First-principles data

When MnPS3 (layered MPS3 structure, C2/m) is measured, the work function is 5.45 eV (few layers, 13 layers, (001) face, ARPES secondary electron cutoff). rev-vdW-DF2 predicts that a 2D form of MnPS$_{3}$ (C2/m) (2-layer slab) (remark: not the ground state) has an electron work function of 5.4 eV.

r2SCAN meta-GGA predicts that the (001) face of Na$_{2}$LiNi$_{3}$O$_{6}$ (P$\bar{1}$) (t$_{film}$ = 18.6 Å) has an electron work function of 3.6 eV.

r2SCAN meta-GGA predicts that the (110) face of Fe$_{2}$CoNi (P4/mmm) (t$_{film}$ = 8.1 Å) has an electron work function of 4.8 eV.

DFT (PBE) gives a film, in (001) orientation, of Hf$_{2}$Au (thickness ~12 Å, Zr replacing the outermost Hf atoms) an electron work function of 4.0 eV.

r2SCAN meta-GGA gives a (110) film of TiFe (about 8 Å thick, with Ru for the outermost Fe) an electron work function of 4.8 eV.

DFT (PBE) gives a film, in (11$\bar{2}$0) orientation, of TaN (thickness ~9 Å, W replacing the outermost Ta atoms) an electron work function of 4.8 eV.

DFT (PBEsol) gives the (100) face of TiTaGeSi$_{3}$ (C2) (t$_{film}$ = 4.2 Å) an electron work function of 4.4 eV.

DFT (PBEsol) gives the (100) face of Mn$_{2}$As (P4/nmm) (t$_{film}$ = 3.6 Å) an electron work function of 4.2 eV.